According to r2SCAN, tetragonal Al16La8O48Sr3Th5 [I-42m] has a mean atomic volume of 10.8 Å^3/atom.
According to r2SCAN0, rhombohedral Ca7F48GeTe8 [R3m] has a mean atomic volume of 19.2 Å^3/atom.
At the r2SCAN level, tetragonal CuOTi2 [P4/nmm] shows a mean atomic volume of 11.8 Å^3/atom.
According to r2SCAN, hexagonal O2RbSc9Zr4 [P-6m2] has a mean atomic volume of 22.0 Å^3/atom.
At the r2SCAN level, tetragonal Be2CGeN4 [I-4] shows a mean atomic volume of 7.7 Å^3/atom.
According to r2SCAN+rVV10, monoclinic Mg2N4TiZr [P2/m] has a mean atomic volume of 10.6 Å^3/atom.
At the r2SCAN level, monoclinic RbSi6C6H12I [P2_1/m] shows a mean atomic volume of 14.0 Å^3/atom.
At the r2SCAN+U level, monoclinic CuMg11Ni12O24 [C2/m] shows a mean atomic volume of 9.2 Å^3/atom.
According to r2SCAN+rVV10, monoclinic Te2V [C2/m] has a mean atomic volume of 25.9 Å^3/atom. Experiment gives it a volume of 24.47 Å³/atom (diffraction).
According to r2SCAN, tetragonal Ba2CaH2HfO4 [P4/mbm] has a mean atomic volume of 15.4 Å^3/atom.
According to r2SCAN+rVV10, trigonal Bi6STe2 [P-3m1] has a mean atomic volume of 33.4 Å^3/atom.
At the r2SCAN level, tetragonal CTiW [P4/nmm] shows a mean atomic volume of 12.6 Å^3/atom.
At the r2SCAN level, hexagonal Hg7N6Ti10 [P6_3/mmc] shows a mean atomic volume of 14.3 Å^3/atom.
According to r2SCAN, triclinic N9Sc2Ti6W [P1] has a mean atomic volume of 9.9 Å^3/atom.
At the r2SCAN+rVV10 level, triclinic Ag5AlTe4 [P1] shows a mean atomic volume of 26.6 Å^3/atom.
According to r2SCANh, Ag14BiIn7Ga6O28 [P-3] has a mean atomic volume of 13.6 Å^3/atom.
At the r2SCAN level, monoclinic MgO2V [P2/m] shows a mean atomic volume of 9.6 Å^3/atom.
At the r2SCAN+rVV10 level, monoclinic AlLiP2S6 [C2] shows a mean atomic volume of 19.6 Å^3/atom.
At the HSE06 level, monoclinic B3CrGa2O9 [C2/c] shows a mean atomic volume of 8.6 Å^3/atom.
According to r2SCAN+U+rVV10, monoclinic Ca2CuO8P2 [C2/m] has a mean atomic volume of 12.6 Å^3/atom.
According to r2SCAN+rVV10, tetragonal Hf15Te16 [I4mm] has a mean atomic volume of 25.7 Å^3/atom.
According to r2SCAN+rVV10, tetragonal Al6CsN5O2 [I-42m] has a mean atomic volume of 12.9 Å^3/atom.
According to r2SCAN, trigonal GaIr9Si3Zn5 [P3m1] has a mean atomic volume of 13.2 Å^3/atom.
At the r2SCAN+rVV10 level, CuGeSbTe [R-3m] shows a mean atomic volume of 26.4 Å^3/atom.
At the HSE06+D3 level, tetragonal As2CaSi [I-42d] shows a mean atomic volume of 22.6 Å^3/atom.
According to r2SCAN, rhombohedral HfNb2Os2Ta2W12 [R-3m] has a mean atomic volume of 16.3 Å^3/atom.
According to HSE06, rhombohedral Ca8F48Pd7Th [R-3] has a mean atomic volume of 16.4 Å^3/atom.
At the r2SCAN level, monoclinic B37N35 [Pm] shows a mean atomic volume of 9.4 Å^3/atom.
At the r2SCAN+rVV10 level, Na3Ti8B18 [P-6m2] shows a mean atomic volume of 10.0 Å^3/atom.
At the r2SCAN+rVV10 level, triclinic B3O6Y [P-1] shows a mean atomic volume of 9.9 Å^3/atom.
At the r2SCAN+U level, rhombohedral CaFeO24P6Sb2V [R3] shows a mean atomic volume of 12.7 Å^3/atom.
According to r2SCAN, orthorhombic La2OSn [Cmcm] has a mean atomic volume of 27.7 Å^3/atom.